First-principles data

Task: estimate the r2SCAN meta-GGA result for cubic chromium iron rhodium germanide (CrFeRhGe) (F-43m, no. 216).
Answer: net magnetization 0.0 Bohr magnetons per atom
Experiment gives CrFeRhGe (alloy, Fm-3m) a saturation moment per atom of 0.725 μB (3 K, saturation magnetisation from M-H curve).

Task: estimate the HSE06 hybrid DFT result for orthorhombic Na2GeO3 (Cmc21, no. 36).
Answer: net magnetization 0.0 Bohr magnetons per atom

Task: estimate the vdW-DF-cx result for tetragonal silver tungsten selenide (Ag2WSe4) (I-42m, no. 121).
Answer: net magnetization 0.0 Bohr magnetons per atom

Q: What does r2SCAN meta-GGA give for cubic Mg-Au compound Mg3Au (Pm-3m, no. 221)?
A: The net magnetization is 0.0 Bohr magnetons per atom.

Q: What does DFT (PBE) give for tetragonal yttrium cobalt arsenide (YCo2As2) (I4/mmm, no. 139)?
A: The net magnetization is 0.3 Bohr magnetons per atom.

Task: estimate the DFT (PBE) result for monoclinic lead chloride (PbCl4) (C2/c, no. 15).
Answer: net magnetization 0.0 Bohr magnetons per atom

Task: estimate the r2SCAN meta-GGA result for tetragonal cesium copper chromium fluoride (CsCuCrF6) (P41, no. 76) (remark: the magnetic order is undecided).
Answer: net magnetization 0.0 Bohr magnetons per atom

Task: estimate the r2SCAN+rVV10 result for BaMgTe2 (P21/c).
Answer: net magnetization 0.0 Bohr magnetons per atom